First-principles data

ordered CdSe$_{0.5}$Te$_{0.5}$ in P3m1 by PET-OMat-S (machine-learned potential) => formation enthalpy -0.53 eV/atom
Ag in Fm-3m by r2SCAN+rVV10 => average volume per atom 17.0 A^3/atom [observed: volume 17.06 Å³/atom (diffraction)]
Bi$_{2}$SSe$_{2}$, 2D sheet, two monolayers stacked with a 180° twist, selenium above bismuth by r2SCAN+rVV10 => ionization potential 5.86 eV
MoSTe, 2D sheet by LDA => calculated bandgap energy 1.13 eV
InTlCs$_{2}$Cl$_{6}$ in R3m, (2+2) SL by PBE => electron effective mass 0.20 m0
ZrSeTe, sheet, two layers, turned 180°, Se over Te by PBE+D3(BJ) => lattice parameter a 3.819 Å, ⟨d$_{NN}$⟩ 2.752 Å, distance between the outermost atomic planes 10.41 Å, distance between the centres of the two layers 6.992 Å
MoTeSe in P6$_{3}$mc by rev-vdW-DF2 => hole effective mass (harmonic mean over directions) 1.160 m0
MgCdSeS in I212121, 1 + 1 superlattice by HSE06@PBE => calculated bandgap energy 2.71 eV
W$_{2}$Ti in Fmmm by r2SCAN+rVV10 => near-Fermi-level density of states (DOS, window half-width ≈ 0.4 eV) 0.878 states/eV per atom
antiperovskite SnSr$_{3}$O in Pm$\bar{3}$m by r2SCAN => formation enthalpy -1.70 eV/atom
RhSi in Pnma by PBEsol => average volume per atom 13.5 A^3/atom [observed: RhSi (P21/c): volume 13.04 Å³/atom (diffraction)]
Ir$_{4}$RuTiW$_{2}$ in Pmm2, (1+1) SL by PBEsol => near-Fermi-level density of states (DOS, window half-width ≈ 0.4 eV) 0.688 states/eV per atom
ordered GaSe$_{0.5}$S$_{0.5}$, 2D sheet, parallel bilayer, S-on-Ga stacking by HSE06@PBE (remark: doubtful) => conduction band minimum below the vacuum level 3.41 eV
GeSnSSe in P4/mmm by LDA => highest zone-center phonon frequency of the computed cell 159.3 1/cm
MoTe$_{2}$, 2D sheet by rev-vdW-DF2 => formation enthalpy -0.14 eV/atom
WS$_{2}$, 2D sheet, two monolayers stacked with a 180° twist, sulfur above tungsten by PBEsol => ionization potential 5.32 eV